{"compound": "Ti7GaN2", "space_group": "Fm-3m", "method": "HSE12s", "computed Eg [eV]": 0.00}
{"compound": "intermetallic CuRhAl2", "space_group": "No. 123", "method": "HISS", "computed Eg [eV]": 0.00}
{"compound": "Cd3Hg2MgS3Te3", "space_group": "No. 157", "method": "hybrid DFT (HSE06)", "computed Eg [eV]": 0.81}
{"compound": "Sr2CN2O", "space_group": "No. 166", "method": "hybrid DFT (HSE06)", "computed Eg [eV]": 4.92}
{"compound": "intermetallic LaAu2AgZn2", "space_group": "No. 164", "method": "DFT-PBEsol", "computed Eg [eV]": 0.00}
{"compound": "intermetallic TiRuGa", "space_group": "No. 74", "method": "DFT-PBEsol", "computed Eg [eV]": 0.00}
{"compound": "ZnHg3SeTe3", "space_group": "No. 6", "method": "HSE03", "computed Eg [eV]": 0.00}
{"compound": "HfPt2S3Se3", "space_group": "Cm", "method": "DFT (LDA)", "computed Eg [eV]": 0.53}
{"compound": "BeMg3SeTe3", "space_group": "No. 25", "method": "r2SCAN-L", "computed Eg [eV]": 2.51}
{"compound": "ScInGa2N4", "space_group": "P3m1", "method": "DD-PBE0", "computed Eg [eV]": 2.30}
{"compound": "NbFr2SeBr5", "space_group": "No. 107", "method": "hybrid DFT (HSE06)", "computed Eg [eV]": 2.40}
{"compound": "Mg3Ga2O6 (magnesium gallium oxide)", "space_group": "No. 160", "system": "(0001)-plane biaxial strain: -2.4%", "method": "WC", "computed Eg [eV]": 2.87}
{"compound": "Sc2InN3 (scandium indium nitride)", "space_group": "No. 164", "system": "+1% strain along [0001], no Poisson relaxation", "method": "hybrid DFT (HSE06)", "computed Eg [eV]": 2.07}
{"compound": "V2O (vanadium oxide)", "space_group": "No. 164", "method": "revTPSS", "computed Eg [eV]": 0.00}
{"compound": "plumbous oxide", "space_group": "No. 44", "system": "(001)-plane biaxial strain: +1.6%", "method": "DFT (r2SCAN)", "computed Eg [eV]": 1.56, "experiment": "unstrained PbO (tetragonal alpha-PbO (litharge), P4/nmm): band gap = 1.8 eV (single crystal, reflectivity)"}
{"compound": "intermetallic Ni5AuSn6", "space_group": "No. 148", "system": "under 8 GPa pressure", "method": "hybrid DFT (HSE06)", "computed Eg [eV]": 0.00}